{"compound": "α-SnSe", "space_group": "Pnma", "system": "sheet, 3 layers", "method": "hybrid DFT (HSE06)", "calculated smallest direct gap [eV]": 1.648, "expt.": "bulk SnSe (orthorhombic (GeS-type, Pnma)): smallest direct gap 1.07 eV (single crystal, 20 K, photoreflectance)"}
{"compound": "ordered Sn0.1875Si0.3125Ge0.5", "space_group": "R3m", "system": "V(Sn)^{×} center (site 1 of 3), 48-site supercell", "method": "BEEF-vdW", "density of states within about 0.4 eV of the Fermi level [states/eV per atom]": 0.156}
{"compound": "HfNb3WC5", "space_group": "R3m", "system": "V(C)^{×} center (site 4 of 5), 40-atom cell, chemical potentials of the pure elements", "method": "DFT (r2SCAN)", "formation energy [eV]": -0.25}
{"compound": "YBiO2I2", "space_group": "P4mm", "method": "MACE-MPA-0+D3(BJ) (machine-learned potential)", "lowest optical phonon at the zone centre (negative if imaginary) [cm⁻¹]": 44.72}
{"compound": "Cd3AsCl2Br", "space_group": "Pm", "system": "V(Br)^{×} center, 28-atom cell, chemical potentials of the pure elements", "method": "DFT (r2SCAN)", "formation energy [eV]": 3.61}
{"compound": "Mn2CoSn (110) surface", "space_group": "F-43m", "system": "8.4 Å thin film", "method": "optPBE-vdW", "remark": "doubtful: the cells may be in different spin or electronic states, so their differences needn't come from the stated change", "density of states within about 0.2 eV of the Fermi level [states/eV per atom]": 0.773, "spin polarisation near the Fermi level [%]": -23.51, "largest spin moment on one atom [μB]": 3.666}
{"compound": "Ni2ZnAl2", "space_group": "P-3m1", "method": "PET-OMat-S (machine-learned potential)", "bulk modulus [GPa]": 126}
{"compound": "Cs2BeO2", "space_group": "C2/m", "system": "H(i)^{×} center, 30-atom cell, chemical potentials of the pure elements", "method": "DFT (PBEsol)", "remark": "doubtful", "formation energy [eV]": 1.28}
{"compound": "SnCoGe (110) surface", "space_group": "F-43m", "system": "10.4 Å thin film", "method": "DFT (r2SCAN)", "work function [eV]": 4.61}
{"compound": "MoAl12", "space_group": "Im-3", "system": "Al(i)^{×} center, Mo-rich limit, 52-atom supercell", "method": "AM05", "remark": "doubtful: it includes the strain energy of another functional's geometry", "formation energy [eV]": 2.12}
{"compound": "SrRh2As2", "space_group": "P21/c", "method": "rev-vdW-DF2", "remark": "doubtful: it includes the strain energy of another functional's geometry", "formation energy [eV/atom]": -0.65}
{"compound": "NbPdZn2", "system": "(110) slab, thickness t ≈ 8 Å (ordered-cell indices), W substitution at the outermost Nb sites", "method": "DFT (r2SCAN)", "work function [eV]": 4.54}
{"compound": "ThCrS3 (001) surface", "space_group": "Pnma", "system": "5.8 Å thin film", "method": "HISS", "remark": "not the ground state; doubtful: it includes the strain energy of another functional's geometry", "surface energy [J/m2]": 0.41}
{"compound": "Fe2Pt", "space_group": "I41/amd", "method": "DFT (PBEsol)", "density of states within about 0.4 eV of the Fermi level [states/eV per atom]": 1.083, "spin polarisation near the Fermi level [%]": -32.84, "largest spin moment on one atom [μB]": 2.752}
{"compound": "Ir3Ge (101) surface", "space_group": "I4/mcm", "system": "6.6 Å thin film", "method": "r2SCAN+SOC", "density of states within about 0.2 eV of the Fermi level [states/eV per atom]": 0.822}
{"compound": "LaCuZnGa2", "space_group": "I-4m2", "method": "DFT-LDA", "remark": "doubtful: it includes the strain energy of another functional's geometry", "formation energy [eV/atom]": -0.50}
{"compound": "InAl2BP4", "space_group": "Amm2", "system": "Ge(B) center, 1 in every 4 substituted", "method": "r2SCAN+D3(BJ)-ATM", "substitution energy [eV]": -0.77}
{"compound": "MgInCl3", "space_group": "Pm-3m", "system": "Se(Cl) center, 1 in every 24 substituted", "method": "DFT (r2SCAN)", "remark": "doubtful: the cell's symmetry or starting geometry may have kept it from a lower structure", "substitution energy [eV]": 2.84}
{"compound": "monoclinic Nb6C5", "method": "HSE12s", "density of states within about 0.4 eV of the Fermi level [states/eV per atom]": 0.291}
{"compound": "Sc6Zr2O (100) surface", "space_group": "C2/m", "system": "11.6 Å thin film", "method": "SevenNet-0 (machine-learned potential)", "surface energy [J/m2]": 1.13}
{"compound": "ZrWGe (001) surface", "space_group": "Pnma", "system": "12.4 Å thin film", "method": "HSEsol+SOC", "density of states within about 0.2 eV of the Fermi level [states/eV per atom]": 0.411}
{"compound": "ScCuOS", "space_group": "P4/nmm", "method": "DFT (r2SCAN)", "elastic Debye temperature [K]": 346.6}
{"compound": "BaPb3O4", "space_group": "Pm", "method": "rSCAN", "remark": "doubtful: it includes the strain energy of another functional's geometry", "energy of mixing from PbO and BaO in the Pbcm structure [meV/atom]": -35.29}
{"compound": "Sr3Mg3Ga8", "space_group": "C2/m", "system": "Mg(Sr)^{×} center (site 1 of 2), 28-atom cell, chemical potentials of the pure elements", "method": "DFT (PBEsol)", "formation energy [eV]": 1.87}
{"compound": "HfTa2C2", "space_group": "Immm", "system": "V(Ta)^{×} center, 35-site supercell", "method": "hybrid DFT (HSE06)", "density of states within about 0.4 eV of the Fermi level [states/eV per atom]": 0.272}
{"compound": "Ir2Rh", "system": "(001) slab, ≈11 Å thick, Rh → Au substitution at the outermost Rh sites", "method": "DFT-LDA", "work function [eV]": 5.85}
{"compound": "Ba2Mg4Sn3Ge", "space_group": "P-4m2", "system": "Sn(i)^{×} center, 30-atom cell, chemical potentials of the pure elements", "method": "SOGGA", "remark": "doubtful: it includes the strain energy of another functional's geometry", "formation energy [eV]": 1.20}
{"compound": "In3GaAs2Sb2", "space_group": "Fmm2", "method": "DFT (PBEsol)", "mean distance to the nearest neighbour [Å]": 2.597, "lattice constant a [Å]": 8.748, "lattice constant b [Å]": 8.794, "lattice constant c [Å]": 12.40, "mean distance from Ga to its 4 nearest neighbours [Å]": 2.567, "mean distance from In to its 4 nearest neighbours [Å]": 2.729}
{"compound": "Ca5As4P4", "space_group": "C2/m", "method": "PET-OMAD-S (machine-learned potential)", "formation energy [eV/atom]": -0.89}
{"compound": "CsHgFCl2 (010) surface", "space_group": "P21/m", "system": "6.7 Å thin film", "method": "hybrid DFT (HSE06)", "remark": "doubtful: the cells may differ in a second way, such as a distortion that only some of them made, so their differences needn't come from the stated change", "electron affinity [eV]": 2.73}
{"compound": "Ca3InN3", "space_group": "P63/m", "method": "HISS+SOC", "calculated band gap [eV]": 2.01}
{"compound": "YSc2N (11-20) surface", "space_group": "R-3m", "system": "8.1 Å thin film", "method": "r2SCAN+D3(BJ)+SOC", "density of states within about 0.2 eV of the Fermi level [states/eV per atom]": 1.007}